{"formula": "Co2PtNiSi4", "sg": "Pm", "case": "at 3 GPa", "xc": "GGA-PBEsol", "electronic density of states near the Fermi level (within about 0.2 eV) [states/eV per atom]": 0.293}
{"formula": "BaSrHfTiO6", "sg": "F-43m", "xc": "GGA-PBEsol", "formation energy [eV atom⁻¹]": -3.38}
{"formula": "hexagonal NaBeSb", "sg": "#194", "xc": "GGA-PBEsol", "average volume per atom [Å3/atom]": 22.7, "measured": "volume = 23.10 Å³/atom (diffraction)"}
{"formula": "rhombohedral Hf2PtNiSn2", "sg": "#160", "xc": "GGA-PBEsol", "average volume per atom [Å3/atom]": 19.6}
{"formula": "TaNbCo6", "sg": "P-6m2", "case": "+1.5% uniaxial strain along [11-20]", "xc": "GGA-PBE", "c-axis lattice parameter [angstrom]": 4.133, "density [g/cm3]": 10.81, "average distance from each atom to its closest neighbor [angstrom]": 2.483, "minimum first-shell distance around Ta [angstrom]": 2.581, "longest Ta–X distance (X = first-shell neighbor) [angstrom]": 2.621, "average strain perpendicular to the loading direction [%]": -0.409}
{"formula": "hexagonal AuMgPt4", "sg": "#174", "xc": "SevenNet-0 (machine-learned potential)", "frequency of the lowest Γ-point optical mode (negative values denote imaginary frequencies) [cm^-1]": 55.74}
{"formula": "In2SbAlN4", "sg": "I-4", "xc": "SevenNet-l3i5 (machine-learned potential)", "remark": "doubtful: the cell is unstable against strain in DFT", "bulk modulus B [GPa]": 124}
{"formula": "HfTaNb2N4", "sg": "Pmm2", "xc": "PET-OMat-S (machine-learned potential)", "bulk modulus B [GPa]": 315}
{"formula": "3R-WS2", "case": "pressure: 1.5 GPa", "xc": "PBE+D3(BJ)", "frequency of the lowest Γ-point optical mode (negative values denote imaginary frequencies) [cm^-1]": 299.4, "mean electronic dielectric constant ε∞": 12.23, "measured": "WS2 (3R, R3m) at ambient pressure: electronic permittivity = 19 (in the basal plane, 298 K, derived from reflectance at 0.83 um)"}
{"formula": "cubic Pt2AlO4", "sg": "#227", "case": "constrained to the Ni2AlO4 lattice", "xc": "DFT-LDA", "calculated energy band gap [eV]": 0.00}
{"formula": "orthorhombic Fe4Co3Ni", "sg": "#65", "xc": "LDA (VWN)", "magnetization M [μB per atom]": 2.09}
{"formula": "monoclinic ZrPtS4", "sg": "#10", "case": "under biaxial strain of -1% in the (100) plane", "xc": "PBE+D3(BJ)", "longest S–X distance (X = first-shell neighbor) [angstrom]": 2.546, "relative change in the (100) interplanar spacing [%]": 0.836}